DFT results

- Be3ZnSe4 (P-43m), +1% biaxial strain in the (110) plane: M05-2X calculated minimum direct energy gap 5.639 eV
- zinc-blende SiGe (F-43m), at 4.5 GPa: PBE0-1/3 calculated minimum direct energy gap 4.413 eV
- Sr5MgO6 (C2/m), +3% biaxial strain in the (100) plane: HSE06 calculated minimum direct energy gap 4.686 eV
- thortveitite-type lutetium pyrosilicate, -1.5% biaxial strain in the (100) plane: r²SCAN+D4 calculated minimum direct energy gap 5.273 eV; vs measured: unstrained Lu2Si2O7 (C2/m): optical gap = 7.15 eV (10 K, exciton peak in synchrotron VUV luminescence excitation)
- ordered Sc2Se1.75S1.25 (C2): GW (G0W0@r²SCAN) calculated minimum direct energy gap 2.111 eV
- NaCd2AlS4 (I-42m), on the lattice of NaMg2AlS4: HSE06 calculated minimum direct energy gap 3.344 eV
- LiGaS2 (I-42d): GW (G0W0@r²SCAN) calculated minimum direct energy gap 4.884 eV; vs measured: LiGaS2 (Pna21): band gap = 4.15 eV
- La2Tl2SSe3 (P3m1): HSE06 calculated minimum direct energy gap 2.949 eV
- CaPdF6 (Fm-3m), on the lattice of SrPdF6: PBEsol calculated minimum direct energy gap 1.838 eV
- BeCdZn2S4 (I-42m): PBEsol calculated minimum direct energy gap 2.304 eV
- Ca4HgO5 (I4/m): PBEsol calculated minimum direct energy gap 1.872 eV
- Ge3Si4C7 (R3m): HSE06 calculated minimum direct energy gap 4.250 eV, direction-averaged hole mass mh (harmonic mean) 0.552 m_e, Hill-averaged shear modulus GH 183.3 GPa, Young's modulus (Voigt–Reuss–Hill average) 429.1 GPa, single-crystal elastic constant C11 483.1 GPa, single-crystal elastic constant C12 109.6 GPa
- AlInSi2S6 (Cm): HSE06+D3(BJ) calculated minimum direct energy gap 2.466 eV
- AcLaTl2Se2S2 (P2/m), +2.25% shear strain between [010] and [100]: PBEsol+SOC calculated minimum direct energy gap 1.849 eV
- ZnAlPS (R3m), +2% biaxial strain in the (10-10) plane: HSE06 calculated minimum direct energy gap 2.876 eV
- CsRbZn2P2 (P-3m1): mTASK calculated minimum direct energy gap 2.661 eV
- InAl4P4Sb (R3m): HSE06 calculated minimum direct energy gap 1.471 eV
- α-germanium telluride (R3m), +0.75% shear strain between [0001] and [1-100]: HISS+SOC calculated minimum direct energy gap 1.202 eV, E_strained − E_unstrained 0.154 meV/atom, shear stress σs 0.239 GPa
- wurtzite BeO (P63mc), +1.8% shear strain between [11-20] and [0001]: HSE06 calculated minimum direct energy gap 9.498 eV; vs measured: unstrained BeO (P63mc): band gap = 10.59 eV (ground-state structure, not zinc-blende)
- BeAgAuGeS4 (I-4): HSE06 calculated minimum direct energy gap 1.471 eV
- Ba2Sr2P2O (I4/mmm): GW (G0W0@r²SCAN) calculated minimum direct energy gap 1.492 eV
- Mg3ZnO4 (Pm-3m): r2SCAN calculated minimum direct energy gap 4.303 eV
- r-BN (R3m): DD-r²SCANH calculated minimum direct energy gap 7.255 eV; vs measured: BN (hexagonal (h-BN), P63/mmc): smallest direct gap = 6.4 eV (film, 300 K, photocurrent spectroscopy)
- SrCu2O4 (Pmna), on the lattice of CaCu2O4: DD-r²SCANH calculated minimum direct energy gap 2.608 eV
- Sc2InN3 (P-3m1): r²SCAN0 calculated minimum direct energy gap 4.347 eV
- AlBP2 (R3m): GLLB-SC calculated minimum direct energy gap 2.084 eV
- Mg6S5Se (C2/m): PBEsol calculated minimum direct energy gap 2.590 eV
- orthorhombic tridymite (SiO2) (C2221), +1.6% uniaxial strain along [100]: GLLB-SC calculated minimum direct energy gap 10.11 eV; vs measured: unstrained SiO2 (P42/mnm): optical gap = 8.75 eV (single crystal, 290 K, optical absorption threshold)
- Al4NAs2Sb (I-4), on the lattice of Ga4NAs2Sb: HSE06 calculated minimum direct energy gap 0.815 eV
- beta-Ga2O3 (C2/m), at 10 GPa: HSE06 calculated minimum direct energy gap 4.559 eV; vs measured: Ga2O3 (β, C2/m) at ambient pressure: smallest direct gap = 4.9 eV (ARPES)
- AgAl3As2Te2 (P-4m2), -0.8% biaxial strain in the (100) plane: r2SCAN calculated minimum direct energy gap 1.206 eV
- Rb2InBiI6 (R-3), -3.6% biaxial strain in the (11-20) plane, other dimensions held: HISS+SOC (remark: doubtful: the cells may be in different spin or electronic states, so their differences needn't come from the stated change) calculated minimum direct energy gap 0.349 eV